DFT results

Formula & Symmetry & System & measured & Method & Remark & Result \\
\hline
GaHf$_{2}$ & I4/mcm & - & a = 6.69, c = 5.294 Å (diffraction) & DFT-r2SCAN & - & density 12.12 g/cm³; mean distance to the nearest neighbour 2.775 Å; lattice constant a 6.664 Å; lattice constant c 5.265 Å; mean distance from Ga to its 10 nearest neighbours 2.803 Å \\
RhCoMoTa & Pmmm & - & - & HSE12 & - & density of states within about 0.4 eV of the Fermi level 0.528 states/eV per atom; highest zone-centre vibration of the computed cell 260.7 cm⁻¹ \\
AlNi$_{2}$Si$_{2}$ & P$\bar{3}$m1 & - & - & SevenNet-l3i5 (machine-learned potential) & - & bulk modulus 155 GPa \\
Cd$_{2}$Ag$_{2}$RbCsSe$_{4}$ & P$\bar{4}$m2 & SL with (m, n) = (1, 1) & - & DFT (LDA) & doubtful: it includes the strain energy of another functional's geometry & formation energy -0.6 eV per atom \\
Zn$_{5}$CdSe$_{6}$ & R3 & - & Zn5CdSe6 (alloy, F-43m): band gap 2.43 eV (295 K, free-exciton photoluminescence) & DFT (LDA) & - & calculated band gap 0.9 eV \\
Pd4Ag2AlGa & Pmmm & 2 + 2 superlattice & - & WC & - & density of states within about 0.4 eV of the Fermi level 0.297 states/eV per atom \\
Ni4BC & P-6m2 & 1 + 1 superlattice & - & DFT-HSE06 & - & calculated band gap 0.0 eV \\
CaSrO$_{2}$ & R$\bar{3}$m & SL with (m, n) = (2, 2) & - & DFT-r2SCAN & - & hole mass (harmonic mean over directions) 1.043 m_e; shear modulus (Hill average) 68.24 GPa; Young's modulus (Hill average) 167.8 GPa; Poisson's ratio (Hill average) 0.230; longitudinal speed of sound in a polycrystal 6.751 km/s; transverse speed of sound in a polycrystal 4.000 km/s \\